DFT results

revTPSS gives forsterite (Mg2O4Si) a bulk modulus of 125 GPa. In experiments on it, the bulk modulus is 130 GPa (olivine, Voigt-Reuss-Hill average). r2SCAN+rVV10 gives Nb3Au (Pm-3n) a volume of 18 Å³/atom. Experimentally, it has a volume of 17.73 Å³/atom (diffraction). revTPSS predicts that alpha-BeH2 has a formation energy of -0.1 eV/atom. In the lab, BeH2 (phase not stated) shows a formation enthalpy of -19.3 kJ/mol, or -0.0667 eV/atom. optB88-vdW predicts that Heusler Co2MnSi has a volume of 11 Å³/atom. Experiment gives Co2MnSi (Fm-3m) a volume of 11.09 Å³/atom (diffraction). PBEsol+U predicts that spinel MnFe2O4 (Fd-3m) (remark: of the electrons alone, at long wavelengths, on the crystal relaxed again in that, with a U of 3.5 eV on Fe and 3.9 eV on Mn) has a refractive index of 2.58 and a birefringence of 0.000. When it is measured, the refractive index is 2.3 (jacobsite, at 589 nm). PBE0 predicts that cubic CoO (Fm-3m) has a computed least direct gap of 5.00 eV. BEEF-vdW predicts that rock-salt PbSe (remark: too near zero to be told from an imaginary frequency) has a TO phonon at Γ of 15.1 cm⁻¹. Experiment gives it a zone-centre TO phonon of 44 cm⁻¹ (300 K). r²SCAN gives rock-salt YS (Fm-3m) a lattice constant a of 5.526 Å. Measurements on it find a = 5.496 Å (cubic).